First-principles data

Within optB88-vdW+SOC, Mg4Co2NiZn (R-3m, rhombohedral) is found to have a calculated Eg of 0.00 eV.
Within evGW0@r²SCAN, CuInSi2O6 (R3, rhombohedral) is found to have a calculated Eg of 2.34 eV.
Within HSE, Ru4Fe2NiAl7 (C2/m, monoclinic) is found to have a calculated Eg of 0.00 eV.
Within HISS, RuCu3Al3 (R3m, rhombohedral) (+1% strain applied along the [11-20] axis) is found to have a calculated Eg of 0.00 eV.
Within r²SCAN, YNiAl3 (Pnma) (-0.75% uniaxial strain along [010]) is found to have a calculated Eg of 0.00 eV.
Within rVV10, VSn2S4Se2 (Cm, monoclinic) (moments aligned ferromagnetically) is found to have a calculated Eg of 0.00 eV.
BaSn2O3 (C2/c, monoclinic) (at 2 gigapascals) was studied in evGW0@PBEsol, where its calculated Eg equals 2.07 eV.
Sc4PSeS2 (Imma) (Imma order with 62% unlike pairs) was studied in GGA-PBEsol, where its calculated Eg equals 0.00 eV.
Within HSE06+D3, C22F14 (P2_1/c, monoclinic) (biaxially strained by -2% in the (010) plane) is found to have a calculated Eg of 1.20 eV. In the lab, C22F14 (P21/c) shows a band gap of 2.5 eV (film, 10 nm).
Within r²SCAN, Ag5SbO4S (P4/nmm) (on the lattice of Ag5SbO4Se) is found to have a calculated Eg of 0.18 eV.
Ta4MoRuC2N4 (Cm) (+1.5% biaxial strain in the (001) plane) was studied in optPBE-vdW, where its calculated Eg equals 0.00 eV.
La2TiGeO7 (Cmc2_1, orthorhombic) (+4.5% shear deformation between [001] and [100]) was studied in r²SCAN, where its calculated Eg equals 2.88 eV.
Within HISS, ordered Hf0.5Ti0.5Au (C2/m, monoclinic) is found to have a calculated Eg of 0.00 eV.
Ag2SnSe2Te (Cmc21) (at 1 GPa) was studied in r²SCAN, where its calculated Eg equals 0.25 eV.
Rb4NaLiB2P4 (Cm, monoclinic) (constrained to the K4NaLiB2P4 lattice) was studied in r²SCAN+rVV10, where its calculated Eg equals 2.05 eV.
Ca2H3Br (P-3m1, trigonal) was studied in HLE17, where its calculated Eg equals 2.71 eV.